Calculations on Ca2 F1 P1 (R-3m, No. 166) with HSE06 yield a calculated smallest direct band-gap energy E_g,dir of 1.98 eV.
Calculations on CuPt-ordered Ga0.5Al0.5As (R3m, No. 160) with HSE06 yield a calculated smallest direct band-gap energy E_g,dir of 1.72 eV.
Calculations on Cr3 O14 P4 Sr1 (P21/c, No. 14) with r²SCAN+U yield a calculated smallest direct band-gap energy E_g,dir of 1.93 eV.
With r²SCANh, we obtain for Ti3SnO8 (P2/m) a calculated smallest direct band-gap energy E_g,dir of 3.17 eV and a theoretical density of 5.04 g cm⁻³.
Calculations on O6 Pb1 Ti2 (Pbcn, No. 60) with r2SCAN yield a calculated smallest direct band-gap energy E_g,dir of 2.37 eV.
Calculations on CsNO3 (Pmmn) with HSE06 yield a calculated smallest direct band-gap energy E_g,dir of 5.23 eV and a calculated band-gap energy (incl. SOC) of 5.23 eV.
Calculations on CuAlSnSe4 (I-4) with HSE06 yield a calculated smallest direct band-gap energy E_g,dir of 1.77 eV, a theoretical density of 4.91 g cm⁻³ and a formation energy ΔE_cp relative to the most competing phases of 5 meV per atom.
Calculations on Al1 As1 S1 Zn1 (Pca21, No. 29) with r²SCANh yield a calculated smallest direct band-gap energy E_g,dir of 3.15 eV, a calculated band-gap energy (incl. SOC) of 3.08 eV, a theoretical density of 3.91 g cm⁻³ and a formation energy ΔE_cp relative to the most competing phases of 8 meV per atom.
With HSE06, we obtain for CrVO4-type indium phosphate (Cmcm, No. 63) a calculated smallest direct band-gap energy E_g,dir of 4.75 eV and a calculated band-gap energy (incl. SOC) of 4.46 eV. Measurements on it find a band gap of 3.8 eV.
With HSE06, we obtain for Hg2 Mg1 Se3 (Imm2, No. 44) a calculated smallest direct band-gap energy E_g,dir of 0.97 eV.
Calculations on LiNb3O8 (P21/c) with HSE06 yield a calculated smallest direct band-gap energy E_g,dir of 4.69 eV and a calculated band-gap energy (incl. SOC) of 4.64 eV. When it is measured, the band gap is 3.89 eV (powder, optical absorption edge) and the band gap is 3.71 eV (powder, diffuse reflectance).
With HSE06, we obtain for Ga1 Na1 S2 (I-42d, No. 122) a calculated smallest direct band-gap energy E_g,dir of 3.81 eV, a theoretical density of 2.81 g cm⁻³ and a formation energy ΔE_cp relative to the most competing phases of -38 meV per atom.